First-principles data

Within optB88-vdW, W3Si2 (P4/mbm) is found to have a V/N of 14.6 A^3/atom. Al4ZrGeO10 (Amm2) was studied in SevenNet-0 (machine-learned potential), where its V/N equals 10.8 A^3/atom. ordered Y3Ru2Zn0.5Cd0.5 (P4/mmm) was studied in DFT-PBEsol, where its V/N equals 20.4 A^3/atom. Within hybrid DFT (HSE06), GaNbO4 (C2/m) is found to have a V/N of 12.4 A^3/atom. As measured, GaNbO4 (C2) has a volume of 12.59 Å³/atom (diffraction). Within DFT-PBEsol, Cu2Ni3Sn2 (Cm) is found to have a V/N of 14.9 A^3/atom. Within mBEEF, Nb8Si (I4/mmm) is found to have a V/N of 17.1 A^3/atom. Within DFT-PBEsol, Cd2Zn5S5Se2 (R3m) is found to have a V/N of 21.7 A^3/atom. Within DFT-PBEsol, Fe3Al2 (Fdd2) (-2.4% biaxial strain in the (010) plane) is found to have a V/N of 11.7 A^3/atom.